First-principles data

Q: What does rev-vdW-DF2 give for tetragonal GeZnO2 (space group P4mm)?
A: The density is 4.692 g/cm³, the mean distance to the nearest neighbour is 2.022 Å, the lattice constant a is 3.789 Å, the lattice constant c is 4.192 Å and the mean distance from Ge to its 4 nearest neighbours is 2.116 Å.

Q: What does PBE+D3(BJ) give for WSeS (space group P-6m2) (4 + 4 superlattice)?
A: The density is 8.771 g/cm³, the mean distance to the nearest neighbour is 2.462 Å, the lattice constant a is 3.215 Å, the lattice constant c is 24.95 Å, the mean distance from Se to its 3 nearest neighbours is 2.526 Å and the mean distance from S to its 3 nearest neighbours is 2.416 Å.

Q: What does DFT (LDA) give for monoclinic Al2Ga2P3N (space group Cm) (periodic 2/2 multilayer)?
A: The density is 3.499 g/cm³, the mean distance to the nearest neighbour is 2.101 Å, the lattice constant a is 10.35 Å, the lattice constant b is 7.315 Å, the lattice constant c is 7.539 Å and the β of the conventional cell is 91.97 °.

Task: estimate the DFT-PBEsol result for tetragonal NbAs (space group I4_1md).
Answer: density 8.133 g/cm³, mean distance to the nearest neighbour 2.602 Å, lattice constant a 3.438 Å, lattice constant c 11.59 Å and mean distance from As to its 6 nearest neighbours 2.606 Å
In experiments on NbAs (I41md), the density is 7.93 g/cm³ (tetragonal) and a = 3.449, c = 11.665 Å.